Benchmark for Ce3Ga4Cl (I4/mcm)

Volume
- measured: 23.09 Å³/atom (293 K, diffraction)
- calculated, DFT-r2SCAN: 23.03 Å³/atom